[LDA] Sc2CuS3Se in P-6m2, No. 187, +1.5% uniaxial strain along [11-20]: electronic density of states near the Fermi level (within about 0.2 eV) = 0.346 states/eV per atom, spin polarisation of the electronic states near the Fermi level = -37.24 %, highest spin moment of any atom = 0.251 μ_B, stress along the uniaxial loading direction (positive for tension) = 1.403 GPa
[GGA-PBEsol] Nb2AsP in Imm2, No. 44, +1% biaxial strain in the (100) plane (remark: doubtful: the k-mesh, or the interpolation on it, may be too coarse): average vF = 3.320 10⁵ m/s
[PET-OMAD-S (machine-learned potential)] wurtzite AlAs: volume per atom = 22.9 Å3/atom; vs observed: AlAs (F-43m): volume 22.67 Å³/atom (diffraction)
[LAK] D023 HfAl3 in I4/mmm, No. 139, at 2.5 GPa: electronic density of states near the Fermi level (within about 0.2 eV) = 0.265 states/eV per atom
[EAM (force field)] Fe2Co3Ni3 in Pmmm, No. 47: wavenumber of the lowest-lying optical phonon at the Brillouin zone centre (negative if imaginary) = 146.7 cm⁻¹
[GGA-PBEsol] Nb2WVO8 in C2/m (remark: not the ground state): magnetic moment = 0.18 μ_B/atom
[SevenNet-0 (machine-learned potential)] YFe5 in P6/mmm, No. 191: formation energy = -0.14 eV atom⁻¹
[GFN1-xTB (tight binding)] GeSi7 in Pmm2, +1.5% shear strain between [100] and [010] (remark: doubtful: the gap is so narrow that the bands may be inverted): directional harmonic mean hole mass ⟨1/mh*⟩⁻¹ = 0.295 m_e
[r2SCAN+rVV10] NiFeSe2 in P-4m2, No. 115 (remark: not the ground state; doubtful): volume per atom = 19.4 Å3/atom
[GGA-PBE] pyrochlore Y2Ge2O7 in Fd-3m, No. 227: computed energy band gap = 2.99 eV
[GGA-PBEsol] Co3NiSi8 in Pm-3m, No. 221, +1% uniaxial strain along [110]: volume per atom = 12.6 Å3/atom
[SCAN] Ga5PSb4 in R3m, No. 160, on the lattice of In5PSb4 (remark: doubtful): electronic density of states near the Fermi level (within about 0.2 eV) = 0.090 states/eV per atom
[LDA] Ge (remark: without LO-TO splitting): highest optical phonon frequency at Γ = 294 cm⁻¹; vs observed: highest zone-centre phonon 301 cm⁻¹ (diamond type, Raman scattering)
[PBE+U] Ni2FeNbO6 in R3, No. 146: magnetic moment = 0.50 μ_B/atom
[WC] LuIn3 in Pm-3m, No. 221, on the lattice of LaIn3 (remark: doubtful): electronic density of states near the Fermi level (within about 0.2 eV) = 0.402 states/eV per atom, average vF = 8.130 10⁵ m/s
[AM05] In3P2As in P3m1: computed energy band gap = 0.19 eV
[LAK] KFe2S6 in Fd-3m, at 8 GPa (remark: not the ground state): magnetic moment = 0.53 μ_B/atom
[GW (G0W0@PBE)] cubic SrTiO3, -2% biaxial strain in the (111) plane: computed smallest direct gap = 3.619 eV; vs observed: unstrained SrTiO3 (perovskite, Pm-3m): smallest direct gap 3.75 eV (ellipsometry)
[PET-OMat-S (machine-learned potential)] TaWN2 in Pmm2, No. 25: formation energy = -0.73 eV atom⁻¹
[GGA-PBEsol] ScGe2NbO8 in I-4, No. 82, -1% uniaxial strain along [001]: volume per atom = 9.9 Å3/atom
[GGA-PBEsol] YInGaN3 in Imm2: volume per atom = 12.2 Å3/atom
[GGA-PBEsol] Fe9Pt2Pd in P4/mmm (remark: doubtful: it includes the strain energy of another functional's geometry): formation energy = 0.02 eV atom⁻¹
[PET-OMAD-S (machine-learned potential)] Pb2GeSi5 in Cm, No. 8, -3% uniaxial strain along [010], other dimensions held: energy relative to the unstrained structure = 7.329 meV per atom, stress along the uniaxial loading direction (positive for tension) = -3.291 GPa
[rev-vdW-DF2] B2NSb in C2/m, No. 12 (remark: doubtful: the cells may differ in a second way, such as a distortion that only some of them made, so their differences needn't come from the stated change): electronic density of states near the Fermi level (within about 0.2 eV) = 0.079 states/eV per atom
[TPSS] InNbN2Br2, atomically thin sheet (remark: doubtful): IP = 5.97 eV
[optB86b-vdW] BaSrZr2O6 in Amm2, No. 38, +3% shear strain between [010] and [001]: computed energy band gap = 3.38 eV
[rSCAN] VWSe4 in P-6m2: magnetic moment = 0.16 μ_B/atom
[GGA-PBEsol] h-ScN in P63/mmc: modulus of rigidity (Hill average) = 71.02 GPa, isotropic Young's modulus in the Voigt–Reuss–Hill (VRH) scheme = 187.1 GPa, Poisson's ratio νH in the Hill approximation = 0.317
[PBE+D3(BJ)] SnSe2 in Pa-3: ΔE vs. 1T structure = 199.7 meV per atom
[HSE] Si3Ge3N8 in R3, No. 146, +3% uniaxial strain along [0001]: computed energy band gap = 4.14 eV
[optB88-vdW] In2Sb2STe5, atomically thin sheet (remark: doubtful): IP = 5.66 eV
[PET-OMat-S (machine-learned potential)] LiScSTe in Pmm2, No. 25, -3% biaxial strain in the (001) plane, other dimensions held (remark: without LO-TO splitting): highest optical phonon frequency at Γ = 432 cm⁻¹